First-principles data

Ba2YInTe5 [No. 36]
functional: PBE
V/N: 37.3 A^3/atom
experimental value: volume 35.49 Å³/atom (153 K, diffraction)

Zr4CN3 [No. 221], +1.2% biaxial strain in the (001) plane
functional: PET-MAD-S 1.6 (machine-learned potential)
strain energy: 5.678 meV per atom
mean in-plane stress (negative in compression): 5.951 GPa

Pt3Cd [No. 221]
functional: PBE
V/N: 16.4 A^3/atom

LaYAl2O6 [No. 155]
functional: PBE
lowest optical phonon frequency at Γ (imaginary shown as negative): -83.78 cm⁻¹
ε∞ (isotropic average): 4.462
static refractive index n(0) averaged over directions: 2.112
birefringence (ne − no): -0.037

TaAs [No. 225]
functional: optB88-vdW
V/N: 18.4 A^3/atom

Th2Al [No. 140]
functional: SevenNet-l3i5 (machine-learned potential)
remark: without LO-TO splitting
highest Γ-point phonon frequency: 233 cm⁻¹

L12 Pt3Ag [No. 221]
functional: LAK
N(E) within ~0.2 eV of EF: 0.935 states/eV per atom
average Fermi velocity: 4.086 10⁵ m/s

GaSbBr6, sheet
functional: AM05
ionization potential: 6.43 eV

NbO2, isolated sheet, -0.8% uniaxial strain along a shortest lattice vector
functional: PBE
remark: doubtful: the cells may differ in a second way, such as a distortion that only some of them made, so their differences needn't come from the stated change
workfunction: 6.97 eV

ordered Sn0.25Ge0.75 [No. 160], +2% biaxial strain in the (11-20) plane
functional: PBEsol
unit cell dimension c: 20.90 Å
density ρ: 5.272 g/cm3
average distance from each atom to its closest neighbor: 2.534 Å
shortest Sn–neighbor distance in the first coordination shell: 2.613 Å
longest Sn–neighbour distance in the first coordination sphere: 2.686 Å
(11-20) out-of-plane strain: -1.129 %

ScInAl2N4 [Imma], Imma order with 46% unlike pairs
functional: rev-vdW-DF2
remark: doubtful: it includes the strain energy of another functional's geometry
E_f: -1.11 eV/atom

WSSe [No. 164], +1.5% shear strain between [1-100] and [11-20]
functional: LDA
strain energy: 1.221 meV per atom
σ_shear: 1.420 GPa